When Na2Li3AuSb2 (P63/mmc) (no spin) is calculated with r²SCAN, the calculated band gap is 0.37 eV. When RbCaAlF6 (F-43m) is calculated with DD-r2SCANH with spin-orbit coupling, the calculated band gap is 13.57 eV. We ran DD-RSH-CAM with spin-orbit coupling on monoclinic Ag2In2GeSe6 (Cc, No. 9) and found that its calculated band gap is 1.70 eV. Experimentally, Ag2In2GeSe6 (Cc) has an optical gap of 1.59 eV (single crystal, 200 K). When cubic RbFe2Cl6 (Fm-3m, No. 225) is calculated with r2SCAN+U+rVV10, the calculated band gap is 0.79 eV. We ran HSE on M-type LuTaO4 (C2/c, No. 15) and found that its calculated band gap is 5.75 eV. We ran HSE on hexagonal Rb3Sb (P6_3/mmc, No. 194) and found that its calculated band gap is 0.59 eV. In the lab, Rb3Sb (β, Fm-3m) shows a band gap of 1.0 eV. We ran r2SCAN+rVV10 on orthorhombic EuLuCuSe3 (Cmcm, No. 63) and found that its calculated band gap is 0.22 eV. When trigonal SrCaMn2O6 (P312, No. 149) is calculated with r2SCAN+U, the calculated band gap is 2.76 eV. When orthorhombic KAs2Te (Pnma, No. 62) is calculated with HSE, the calculated band gap is 1.35 eV. We ran HSE on rhombohedral Al6C3N2 (R-3m, No. 166) and found that its calculated band gap is 0.40 eV. We ran r2SCANh on YPtAs (P63/mmc) and found that its calculated band gap is 0.00 eV. When monoclinic NaAgCl4 (P2_1/c, No. 14) is calculated with HSEsol, the calculated band gap is 2.17 eV. When monoclinic Li2ZrS3 (C2/m, No. 12) is calculated with HSE, the calculated band gap is 2.06 eV. We ran GGA-PBE on vacancy-ordered double perovskite Cs2HfCl6 and found that its calculated band gap is 4.23 eV. Experimentally, it has an optical gap of 5.6 eV (powder, photoluminescence excitation maximum of the intrinsic 375 nm emission). When GdYAu (Pnma) is calculated with r²SCAN, the calculated band gap is 0.00 eV. When orthorhombic MoN (Pnma, No. 62) is calculated with r²SCAN, the calculated band gap is 0.00 eV. As measured, MoN (hexagonal, ordered, P63mc) has a band gap of 0 eV (a metal, no gap). We ran r²SCAN on B2 RhAl (Pm-3m, No. 221) and found that its calculated band gap is 0.00 eV. When tetragonal Rb2MgCdF6 (P4/mmm, No. 123) is calculated with HSE, the calculated band gap is 5.83 eV. We ran HSE on tetragonal RaPbF4 (P4/nmm, No. 129) and found that its calculated band gap is 5.26 eV. When monoclinic La4Co2O9 (C2, No. 5) is calculated with r2SCAN+U, the calculated band gap is 1.46 eV. When orthorhombic CsMgScSe3 (Cmcm, No. 63) is calculated with HSE, the calculated band gap is 2.79 eV. When tetragonal K4TiMn2As4 (P-42c, No. 112) is calculated with r2SCAN+rVV10, the calculated band gap is 0.46 eV. We ran r²SCAN on cubic LuIrSn (F-43m, No. 216) and found that its calculated band gap is 0.00 eV. When monoclinic Tm(OH)3 (Cc, No. 9) is calculated with HSE (remark: 4f levels left out), the calculated band gap is 6.76 eV. We ran r²SCAN on Na8Ta2S9 (P-1) (no spin) and found that its calculated band gap is 2.51 eV. When Na2LiAsS4 (I-42m) is calculated with HSE, the calculated band gap is 3.00 eV. When tetragonal HgBeSiS4 (I-4, No. 82) is calculated with r2SCAN+rVV10, the calculated band gap is 2.22 eV. When Ho3AuO6 (P-1) is calculated with HSE (remark: 4f levels left out), the calculated band gap is 3.65 eV. We ran HSE on monoclinic Lu2Ag2CdS5 (C2/m, No. 12) and found that its calculated band gap is 1.96 eV. When monoclinic Ba2LaTaO6 (C2/m, No. 12) is calculated with HSE, the calculated band gap is 5.11 eV. When KCoAs (P4/nmm) is calculated with r2SCAN+rVV10, the calculated band gap is 0.00 eV. When trigonal BaMg2Sb2 (P-3m1, No. 164) is calculated with HSEsol, the calculated band gap is 1.31 eV.